r2SCAN+rVV10 gives monoclinic VHfCa2N4 in P2/m (remark: doubtful: a missing or small moment may come from starting with too little spin, or none) an atomic volume of 11.8 Å^3/atom.
MACE-MPA-0 (machine-learned potential) predicts that YScAs2O8 in I-4m2 has an atomic volume of 12.9 Å^3/atom.
DFT (PBEsol) gives CsCl-type ruthenium aluminide ((110) biaxial strain, ε = +0.5%) an atomic volume of 13.3 Å^3/atom. Experiment gives unstrained RuAl (Pm-3m) a volume of 13.39 Å³/atom (diffraction).
hybrid DFT (HSE06) gives orthorhombic NbAl3O7 in Cmcm an atomic volume of 12.4 Å^3/atom.
PET-MAD-S 1.6 (machine-learned potential) predicts that rhombohedral Zn3HgMgSe5 in R3m has an atomic volume of 24.8 Å^3/atom.
DFT (LDA) predicts that TiP-type zirconium monoarsenide has an atomic volume of 19.6 Å^3/atom. Experimentally, it has a volume of 20.16 Å³/atom (diffraction).
DFT (PBEsol) gives α-tantalum an atomic volume of 17.7 Å^3/atom. Experimentally, it has a volume of 18.01 Å³/atom (diffraction).
DFT (r2SCAN) predicts that orthorhombic AlWTi in Fmm2 has an atomic volume of 15.9 Å^3/atom.
DFT (PBEsol) predicts that LaCoAl5 in P4/mmm has an atomic volume of 18.2 Å^3/atom.
DFT (r2SCAN) predicts that Mg2AgInSe4 in I-42m (+0.75% biaxial strain in the (100) plane) has an atomic volume of 27.3 Å^3/atom.
DFT (PBEsol) gives tetragonal ZnCo2V in I4/mmm an atomic volume of 11.2 Å^3/atom.
PET-MAD-S 1.6 (machine-learned potential) gives tetragonal CrLu2O6 in I-42m an atomic volume of 12.8 Å^3/atom.
SevenNet-l3i5 (machine-learned potential) gives MgZn4Se2Te3 in I-4m2 (-1.2% uniaxial strain along [001]) an atomic volume of 27.9 Å^3/atom.
DFT (PBEsol) gives cubic FeRuTiGe in F-43m an atomic volume of 12.7 Å^3/atom.
DFT (PBEsol) predicts that Zn5Cu4 in I4/mmm (at 16 GPa) has an atomic volume of 11.3 Å^3/atom.
DFT (r2SCAN) gives Mg2PdH4 in I4/mmm an atomic volume of 9.1 Å^3/atom.
DFT (r2SCAN) predicts that cubic HgMg3S4 in P-43m (pressure: 1 GPa) has an atomic volume of 23.0 Å^3/atom.
hybrid DFT (HSE06) predicts that rhombohedral Ir4P4Te3S in R3 has an atomic volume of 17.5 Å^3/atom.
DFT (r2SCAN) gives tetragonal AlHf5N4 in I4/m (pressure: 6 GPa) an atomic volume of 12.8 Å^3/atom.
DFT (PBEsol) predicts that tetragonal Mo5Sc in P4/mmm has an atomic volume of 16.0 Å^3/atom.
PET-OMAD-S (machine-learned potential) predicts that cubic Ga2Sc6C in Fm-3m has an atomic volume of 18.8 Å^3/atom.
HISS predicts that hexagonal CoTiGe in P6_3/mmc (remark: doubtful: a missing or small moment may come from starting with too little spin, or none) has an atomic volume of 12.8 Å^3/atom.
DFT (r2SCAN) predicts that tetragonal In5AgS8 in P-42m has an atomic volume of 25.9 Å^3/atom.
DFT (PBEsol) gives tetragonal In3NAs2 in I-4m2 an atomic volume of 23.2 Å^3/atom.
PET-OMat-S+D3(BJ) (machine-learned potential) gives tetragonal Cd3Mg2Se5 in I-4m2 ((001) biaxial strain, ε = -0.5%) an atomic volume of 27.4 Å^3/atom.
PET-OMAD-S (machine-learned potential) predicts that tetragonal AlAgMg2Se4 in I-42m ((001) biaxial strain, ε = +0.8%) has an atomic volume of 25.2 Å^3/atom.
hybrid DFT (HSE06) predicts that tetragonal GaAu2AlBa in I-4m2 has an atomic volume of 23.4 Å^3/atom.
MS1 gives NiAs-type SnIr in P6_3/mmc an atomic volume of 19.1 Å^3/atom. As measured, it has a volume of 19.05 Å³/atom (diffraction).
optB88-vdW predicts that rhombohedral LaSI (lanthanum sulfide iodide) in R-3m has an atomic volume of 35.5 Å^3/atom.
DFT (LDA) predicts that rhombohedral Cu3Mg2S4Te in R3m (ε_[0001] = -3%, uniaxial) has an atomic volume of 19.9 Å^3/atom.
DFT (PBEsol) predicts that orthorhombic Ca3MgSr2Ba6 in Imm2 (ε_[100] = +1.5%, uniaxial) has an atomic volume of 48.4 Å^3/atom.
DFT (PBEsol) gives 27R-silicon carbide an atomic volume of 10.3 Å^3/atom. As measured, it has a volume of 10.34 Å³/atom (27-layer polytype, diffraction).